Simulation summary

Within r2SCAN, CdIr2Se4 in P-3m1 is found to have a V/N of 24.0 Å3/atom.
SnGe3Se4 in R3 was studied in B3LYP, where its ΔEf equals -0.26 eV atom⁻¹.
MoBO3 in R-3c (temperature: 300) was studied in HSE06, where its HSE06-BTE ratio of four-phonon to total scattering for heat-conducting modes at T = 300 K equals 3.1 %, its κ-weighted median phonon MFP (HSE06, BTE, 300 K) equals 89.4 nm and its increase in lattice thermal conductivity on isotopic purification at 300 K (HSE06) equals 7.6 %.
LiIn2PTe2 in I-4m2 (temperature: 300) was studied in r2SCAN+rVV10, where its κL along the highest-κ direction at 300 K (r2SCAN, BTE) equals 9.86 W/m·K, its isotope-pure κph at T = 300 K, averaged over directions (BTE, r2SCAN) equals 7.83 W/m·K, its four-phonon contribution to the total scattering rate of heat-carrying phonons at 300 K (BTE, r2SCAN) equals 25.6 %, its MFP below which phonons contribute 50% of κ_lat at 300 K (r²SCAN, BTE) equals 85.2 nm, its κ_lat along the a axis at 300 K from the phonon Boltzmann equation in r2SCAN equals 9.86 W/m·K and its component of the lattice thermal conductivity tensor along b at 300 K (DFT-r2SCAN, BTE) equals 9.86 W/m·K.
Within r2SCAN, Sc3Ti4Ge2N10 in P-3m1 is found to have a V/N of 10.7 Å3/atom.
Within r2SCAN, Fe3Cu3Zn2 in P4/mmm is found to have a shear modulus of 44 GPa and a tensile modulus of 119 GPa.
Within LDA, rock-salt yttrium monotelluride is found to have a ρ_calc of 6.57 g/cm3, a signed distance to the hull of all other phases (positive above) of 38 meV atom⁻¹ and a D(EF) of 0.56 per eV per atom.
Within r2SCAN+rVV10, nitrosyl hexafluorophosphate in I213 is found to have a B0 of 30 GPa.
Within r2SCAN+rVV10, the (001) bismuthyl chloride surface in P4/ncc is found to have a surface energy per unit area of 0.09 J m-2.
Within r2SCAN, Cu2NiV2O8 in P21/c is found to have a maximum local magnetic moment of 1.61 μ_B, a magnetisation μ0M of 0.00 T and an energy gain of the FM state over the most stable alternative spin configuration of -7 meV per magnetic atom.
stannous oxide in P-43n was studied in r2SCAN+rVV10, where its magnetic moment per atom equals 0.00 μ_B/atom.
InNb2O6 in P42/mnm was studied in r2SCAN, where its shear modulus equals 90 GPa and its tensile modulus equals 238 GPa.
Nb6SiSb in Pm-3 was studied in r2SCAN, where its V/N equals 17.5 Å3/atom.
the (211) Cs2Au surface in I4/mmm was studied in r2SCAN+rVV10, where its work function Φ equals 1.90 eV.
Within PBEsol, La2Cu3Si5 in P4mm is found to have a ΔEf of -0.55 eV atom⁻¹.
c-boron monophosphide was studied in r2SCAN, harmonic, where its softest optical mode frequency at the Γ point (r2SCAN, negative for an unstable mode) equals 818 cm-1, its r2SCAN frequency of the highest-lying Γ phonon before the LO-TO correction equals 818 cm-1, its softest cell-doubling zone-boundary phonon in r2SCAN (imaginary frequencies given as negative) equals 233 cm-1, its max. imag. phonon freq. (r2SCAN, listed as negative, 0 if none) equals 0 cm-1, its maximum phonon frequency (r2SCAN) equals 822 cm-1 and its avg. phonon freq. (DFT, r2SCAN) equals 551 cm-1. Experimentally, it has a highest zone-centre phonon of 794 cm⁻¹ (zinc blende, 300 K, Raman scattering).
MgHf2CoNi2Sb3 in I-4m2 was studied in r2SCAN, where its B0 equals 125 GPa.
The (010) surface of Mg7CrSn4N12 in Pmn21 (no spin) was studied in r2SCAN, where its surface energy per unit area equals 1.19 J m-2.
Within optB86b-vdW, Pd2Pt in Pnma is found to have a ρ_calc of 15.03 g/cm3, a signed distance to the hull of all other phases (positive above) of 6 meV atom⁻¹ and a D(EF) of 2.11 per eV per atom.
Within r2SCAN, Cd2TeO5 in C2/c is found to have a ΔEf of -1.25 eV atom⁻¹.
Within r2SCAN+U, TaVO4 in I41md is found to have an energy gain of the FM state over the most stable alternative spin configuration of -18 meV per magnetic atom.
Within r2SCAN+rVV10, the (110) γ-selenium(IV) oxide surface is found to have a surface energy per unit area of 0.58 J m-2.
bismuth pyrotitanate in I-42d was studied in r2SCAN+rVV10, where its ΔEf equals -2.47 eV atom⁻¹.
thorium(IV) sulfide in P4/nmm was studied in vdW-DF3-opt2, where its ΔEf equals -2.04 eV atom⁻¹. Experiment gives ThS2 (Pnma) a formation enthalpy of -626 kJ/mol (298.15 K).